DFT results

According to PBEsol+U+SOC, double perovskite barium manganese tungstate (remark: not the ground state) has a largest on-site spin moment of 4.586 μB and a maximum absolute site-resolved orbital moment m_orb of 0.006 μB. Measurements on it find an ordered moment of 4.5 μB (for Mn, give or take 0.1, at 2 K, by neutron diffraction, on a powder). At the DFT (r2SCAN) level, the Ta-Ti-Mo compound TaTiMo₂ (#12) (in the TaWMo₂ lattice) shows an electron-phonon coupling strength λ of 0.810 and an electron mean free path (EMFP) at 300 K of 4.028 nm. According to DFT (r2SCAN), CdAlPSe (#160) has an average volume per atom of 24.0 Å^3/atom. At the r2SCAN+D3(BJ) level, Al₄S₄TeSe (#44) (remark: doubtful: it includes the strain energy of another functional's geometry) shows a ΔH_f of -1.13 eV per atom.